Simulation summary

| crystal | space group | system | measured | functional | remark | result |
|---|---|---|---|---|---|---|
| TaNb3AsP3 | Pmm2, #25 | uniaxial strain ε = -0.75% along [100] | - | MACE-MPA-0 (machine-learned potential) | - | cell volume per atom 16.0 Å3/atom |
| gold scandium telluride AuScTe2 | R3m, #160 | - | - | PBE | - | Debye temperature derived from elastic moduli 89.37 K |
| HfZrTi2Se8 | P2/m | - | - | PW91 | - | D(E) averaged from about 0.4 eV below to about 0.4 eV above EF 0.245 states/eV per atom |
| BC2N | P2221 | -2.4% biaxial strain in the (010) plane | unstrained BC2N (phase not stated): band gap = 2.0 eV | PBEsol | - | theoretical Eg 2.02 eV |
| indium bromide InBr | Pm-3m, #221 | - | InBr (orthorhombic, Cmcm): density = 4.96 g/cm³ | PBE | - | D_calc 5.063 g/cm3; average nearest-neighbor distance 3.462 angstrom; lattice parameter a 3.997 angstrom; mean In-site bond distance (CN = 8) 3.462 angstrom |
| neodymium gold silicide NdAu2Si2 | I4/mmm, #139 | - | - | rSCAN | not the ground state | D(E) averaged from about 0.2 eV below to about 0.2 eV above EF 0.747 states/eV per atom; spin polarization P close to the Fermi level 63.33 %; highest spin magnetic moment among all atomic sites 2.851 μB |
| ZrSe2 | I-42d | - | - | PBE | - | wavenumber of the lowest-lying optical phonon at the Brillouin zone centre (negative if imaginary) 42.08 cm-1 |
| La3FeAl2O9 | P4/mmm | - | - | PET-OMat-S (machine-learned potential) | - | cell volume per atom 11.2 Å3/atom |
| PtNi3GeSi3 | Pm, #6 | - | - | SevenNet-l3i5 (machine-learned potential) | - | formation enthalpy -0.50 eV/atom |
| NiAs-type CrSb | - | uniaxial strain ε = +2% along [11-20] | unstrained CrSb (P63/mmc): volume = 19.88 Å³/atom (diffraction) | PET-OMat-S (machine-learned potential) | - | cell volume per atom 20.6 Å3/atom |
| C40 MoSi2 | - | - | - | r2SCAN | - | theoretical lowest direct band-gap energy E_dir 0.686 eV |
| intermetallic CoFe | R-3m, #166 | - | - | PW91 | doubtful: it includes the strain energy of another functional's geometry | relative total energy (C2/m phase taken as zero) 86.48 meV/atom |